{"formula": "ZrSnTe", "sg": "P4/nmm", "xc": "rev-vdW-DF2", "volume per atom [Å3/atom]": 25.0}
{"formula": "GaInSe₂", "sg": "R3m, rhombohedral", "xc": "PBE0@PBE", "remark": "doubtful: the step to a band edge, which was taken from another method's bands, may not hold here", "computed E_gap [eV]": 1.23}
{"formula": "N₄TiW₂Zr", "sg": "Cmmm, orthorhombic", "case": "2 GPa", "xc": "r²SCAN", "DOS within ~0.2 eV of EF [states/eV per atom]": 0.503}
{"formula": "SnGeSi2O8", "sg": "P2/m", "xc": "HSE06@PBE", "computed Eg (direct) [eV]": 4.014}
{"formula": "AuO₂V", "sg": "R3̄m, rhombohedral", "xc": "PBE+D3(BJ)", "net magnetic moment μ [μB per atom]": 0.25}
{"formula": "KNaZn2F6", "sg": "Fm-3m", "case": "-3% uniaxial strain along [001]", "xc": "HSE06@PBE", "computed E_gap [eV]": 5.82}
{"formula": "Ni₂P₂Y", "sg": "I4/mmm, tetragonal", "xc": "LAK", "DOS within ~0.2 eV of EF [states/eV per atom]": 0.301}
{"formula": "GeSiTaZr", "sg": "Pmm2, orthorhombic", "xc": "PET-OMAD-S (machine-learned potential)", "G_Hill [GPa]": 54.48, "Young's modulus E in the Hill approximation [GPa]": 144.6}
{"formula": "AsBInSb", "sg": "Pmm2, orthorhombic", "xc": "LAK", "remark": "doubtful: it includes the strain energy of another functional's geometry", "ΔEf [eV/atom]": 0.26}
{"formula": "Al₂GaMn₂Pb", "sg": "P4mm, tetragonal", "case": "at the lattice parameters of Mn₂GaAl₂Ge", "xc": "GGA-PBEsol", "DOS within ~0.2 eV of EF [states/eV per atom]": 0.306, "spin polarization P close to the Fermi level [%]": -9.94, "maximum site-projected spin moment [Bohr magnetons]": 1.931}
{"formula": "L21 Ag₂InLa", "case": "+2.25% (110) biaxial strain, out-of-plane dimension fixed", "xc": "GGA-PBEsol", "computed E_gap [eV]": 0.00}
{"formula": "famatinite AlAs₄Ga₃", "xc": "GFN1-xTB (tight binding)", "remark": "without LO-TO splitting", "highest phonon wavenumber at q = 0 (without LO–TO splitting) [cm^-1]": 323}
{"formula": "InIrK", "sg": "F4̄3m, cubic", "xc": "SevenNet-0 (machine-learned potential)", "G_Hill [GPa]": 21.67, "Young's modulus E in the Hill approximation [GPa]": 55.46, "elastic constant C11 [GPa]": 83.93, "elastic constant C12 [GPa]": 20.96, "elastic constant C44 [GPa]": 16.81, "Poisson's ratio from the Hill-averaged bulk and shear moduli": 0.280}
{"formula": "GaBP2", "sg": "P-4m2", "case": "at 15 GPa", "xc": "SCAN", "computed Eg (direct) [eV]": 0.785}
{"formula": "NiPt", "sg": "P2, monoclinic", "case": "+1.6% [001] uniaxial strain", "experimental value": "unstrained Ni0.5Pt0.5 (alloy, Fm-3m): ordered moment = 0.28 μB (for Ni, magnetic diffuse neutron scattering)", "xc": "GGA-PBE", "DOS within ~0.2 eV of EF [states/eV per atom]": 1.573, "spin polarization P close to the Fermi level [%]": -58.70, "maximum site-projected spin moment [Bohr magnetons]": 0.816, "strain-induced change in total energy [meV/atom]": 2.487, "axial stress under uniaxial loading (tensile positive) [GPa]": 3.662}
{"formula": "B2 TiZn", "sg": "Pm3̄m, cubic", "case": "(001) in-plane biaxial strain of +0.8%", "xc": "PET-MAD-S 1.6 (machine-learned potential)", "strain-induced change in total energy [meV/atom]": 0.219, "average in-plane stress (σxx + σyy)/2 (tensile > 0) [GPa]": 0.338}
{"formula": "CdPbSe₂", "sg": "P3m1, trigonal", "xc": "GGA-PBE", "mh* (harmonic average over directions) [m₀]": 0.649, "elastic constant C11 [GPa]": 43.61, "elastic constant C12 [GPa]": 25.15, "elastic constant C13 [GPa]": 26.65, "elastic constant C33 [GPa]": 48.99}
{"formula": "GeO₆Si₂", "sg": "C2, monoclinic", "xc": "GGA-PBE", "remark": "doubtful", "mh* (harmonic average over directions) [m₀]": 3.640}
{"formula": "SrHgOTe", "sg": "Cmcm", "xc": "HSE06@PBE", "computed Eg (direct) [eV]": 0.726}
{"formula": "CrN₃NbTi", "sg": "P3̄m1, trigonal", "case": "P3̄m1-ordered, unlike-pair fraction 0%", "xc": "PET-OMat-S (machine-learned potential)", "energy relative to the ordered P3m1 structure [meV/atom]": 12.39}
{"formula": "BrClLi₂", "sg": "R3̄m, rhombohedral", "xc": "GGA-PBE", "total (electronic + ionic) dielectric constant": 17.1}
{"formula": "NbO₆SnSr₂", "sg": "P4/mmm, tetragonal", "xc": "PET-OMat-S (machine-learned potential)", "volume per atom [Å3/atom]": 14.0}
{"formula": "Cs2LiLaCl6", "sg": "P4/mmm", "xc": "PBE+D3", "remark": "doubtful: it includes the strain energy of another functional's geometry", "ΔEf [eV/atom]": -2.27}
{"formula": "NaNbO₃ (sodium niobate)", "sg": "Pna2₁, orthorhombic", "case": "(001) in-plane biaxial strain of +1.5%", "xc": "LDA", "remark": "doubtful", "average in-plane stress (σxx + σyy)/2 (tensile > 0) [GPa]": 3.051}